Computed values

Crystal & Symmetry & System & Method & Volume [Å³ per atom] & observed \\
\hline
HfSi₃CGe₃ & Pmm2 & - & PET-MAD-S 1.6 (machine-learned potential) & 19.6 & - \\
MoTiLi₂O₆ & R3̄ & - & SevenNet-l3i5 (machine-learned potential) & 10.3 & - \\
Al₈Co₂ZnCa & Cmmm & - & PBE & 17.2 & - \\
GaIn₃AsSb₃ & Pmm2 & uniaxial strain ∥ [010]: +1.6% & PET-OMat-S (machine-learned potential) & 33.4 & - \\
Sn₂NF & Pmn2₁ & uniaxial strain ∥ [100]: -2% & rev-vdW-DF2 & 18.7 & - \\
PbSnO2S & P4/mmm & at 3 GPa & PET-OMAD-S (machine-learned potential) & 16.4 & - \\
2H-gallium phosphide & - & - & GFN1-xTB (tight binding) & 22.5 & GaP (F-43m): volume 20.24 Å³/atom (diffraction) \\
ordered RuGe₀.₅Si₀.₅ & Pmn2₁ & - & LDA & 13.7 & - \\